First-principles data

We ran PBEsol on RbLiRhF6 (P312) and found that its V/N is 16.2 Å3/atom.
We ran r2SCAN on the point defect Pt(Co) (site 3 of 5) in Co5Pd4Ni (P3m1) (5% Pt doping) and found that its unit-cell edge length a is 2.641 angstrom, its lattice constant c is 21.14 angstrom, its average distance from the dopant site to its 12 nearest neighbors is 2.637 angstrom and its lattice volume change on a per-atom basis is 0.978 %.
We ran PBEsol on LaPtSbO6 (P312) (remark: doubtful) and found that its hole conductivity effective mass (directional harmonic mean) is 2.321 m₀.
We ran rev-vdW-DF2 on PdPtIn2F12 (C2/m) and found that its E_form is -1.84 eV per atom.
When Sr substituting for Rb in Rb2PtH6 (Fm-3m) (1 in 16) is calculated with PBEsol, the energy of substitution is 0.10 eV.
We ran BEEF-vdW on a neutral P vacancy (site 2 of 2) in Ta5As2P3 (P-6m2) (30-atom cell) and found that its density of states within about 0.4 eV of the Fermi energy is 0.317 states/eV per atom.
We ran PBEsol on Ta2O5 (Pbam) and found that its V/N is 17.4 Å3/atom. As measured, Ta2O5 (Pmmm) has a volume of 12.73 Å³/atom (diffraction).
We ran TASK on Al5P2As2Sb (R3m) and found that its me* is 0.32 m₀.
When the (10-10) surface plane of MgPb2Se3 (P-3m1) (film 10.8 angstroms in thickness) is calculated with HSE06, the calculated smallest direct gap is 1.329 eV.
We ran r2SCAN on Zn substituting for Ga (site 1 of 4) in Ga4Al3As6Sb (R3m) (1 in 12) and found that its calculated occupied-unoccupied gap is 0.000 eV.
When a two-dimensional (2D) nanosheet of SnP2O6F2 (P-3) (2-layer) is calculated with SevenNet-l3i5+D3(BJ) (machine-learned potential), the energy of cleavage is 0.23 J/m2.
We ran SOGGA on the (100) surface of Na3AuO2 (P42/mnm) (9.7 Å film) (remark: doubtful: it includes the strain energy of another functional's geometry) and found that its E_surf is 0.53 J/m2.
When the point defect Pt(W) (12-fold site) in W (Pm-3n) (site fraction 1/32) is calculated with PBEsol, the energy of substitution is -0.55 eV.
We ran PBEsol on W3Pt (Pm-3n) and found that its ρ is 20.00 g/cm^3, its ⟨dNN⟩ is 2.567 angstrom, its unit-cell edge length a is 4.986 angstrom and its average distance from W to its 14 nearest neighbors is 2.897 angstrom.
When the point defect Ta(Zr) (next to 4 Hf, 4 Zn and 4 Zr) in HfZr4Zn3 (P4/mmm) (site fraction 1/16) is calculated with HSE06 (remark: doubtful: it includes the strain energy of another functional's geometry), the energy of substitution is 0.77 eV.
We ran PBEsol on the (010) surface plane of GaAlAsSb (Cm) (film 8.0 angstroms in thickness) and found that its density of states within about 0.2 eV of the Fermi energy is 0.441 states/eV per atom.